Calculated properties

At the SevenNet-l3i5 (machine-learned potential) level, rhombohedral SmOH [R-3m] shows an E_form of -2.2 eV/atom.

According to PBEsol, orthorhombic Ti2Pt3 [Cmcm] ([001] axis strained uniaxially by +0.8%) has a volume of 15 Å3/atom.

According to PBEsol, tetragonal LaSb2O4Cl [P4/mmm] has a C13 of 35.06 GPa, a C33 of 100.8 GPa, a C44 of 13.68 GPa and a ν_VRH of 0.314.

At the r²SCAN level, tetragonal VCrPt6 [P4/mmm] (+0.75% (001) biaxial strain) shows an εzz (z normal to the (001) plane) of -0.791 %.

According to r2SCAN-L, tetragonal Y2Sc2O [P4/mmm] (under 2 GPa pressure) has a density of electronic states g(E) within roughly 0.2 eV on either side of the Fermi level of 1.084 states/eV per atom.

According to PBEsol, Pb2Zn2SeTe3 [P-4m2] has an E_form of -0.2 eV/atom.

At the PBEsol level, monoclinic Co2Cu5Ni5 [C2/m] (remark: doubtful: the average over energy may be far from the value at the Fermi level itself, and can even change the other way) shows a density of electronic states g(E) within roughly 0.4 eV on either side of the Fermi level of 1.090 states/eV per atom.

At the r²SCAN level, Ca2Bi2O7 [C2/m] shows a computed energy band gap of 1.5 eV.

According to SevenNet-l3i5 (machine-learned potential), hexagonal CeNiMg [P-62m] has a C44 of 28.88 GPa, a ν_VRH of 0.373, a vL (polycrystal) of 3.777 km s⁻¹, a S-wave velocity of the polycrystalline material of 1.702 km s⁻¹ and a θD^el of 208.6 K.

At the r²SCAN level, TiPdPt6 [C2/m] shows a volume of 15 Å3/atom.

At the HSE06 level, trigonal GaAlNSb [P3m1] shows a density of electronic states g(E) within roughly 0.2 eV on either side of the Fermi level of 0.275 states/eV per atom and an average vF of 5.361 10⁵ m/s.

At the PBEsol level, monoclinic FeCoPdNi [P2/m] (-0.5% (001) biaxial strain) shows a density of electronic states g(E) within roughly 0.2 eV on either side of the Fermi level of 0.904 states/eV per atom, an average vF of 3.249 10⁵ m/s, a spin polarization P close to the Fermi level of -67.05 %, a highest spin magnetic moment among all atomic sites of 2.789 μB, a strain energy per atom of 0.971 meV per atom and an average in-plane stress (tensile positive) of -2.373 GPa.

At the optPBE-vdW level, tetragonal InAlSe2 [P4/mmm] shows a bulk modulus B0 of 53 GPa.

At the N12 level, orthorhombic CoNiAu2Sn8 [Pmmm] (remark: doubtful: it includes the strain energy of another functional's geometry) shows an energy relative to the I4/mmm ordering of -1.018 meV per atom.

At the LDA level, cubic NpGa2 [Fd-3m] shows a density of electronic states g(E) within roughly 0.2 eV on either side of the Fermi level of 1.827 states/eV per atom, a spin polarization P close to the Fermi level of 66.65 % and a highest spin magnetic moment among all atomic sites of 3.574 μB. In the lab, NpGa2 (P6/mmm) shows an ordered moment of 2.39 μB (for Np, Mössbauer spectroscopy and magnetization).

According to OFR2, β-ZrSi [Cmcm] (-1% uniaxial strain along [001]) has a computed energy band gap of 0.0 eV. Experimentally, unstrained ZrSi (phase not stated) has a band gap of 0 eV (metallic, no gap).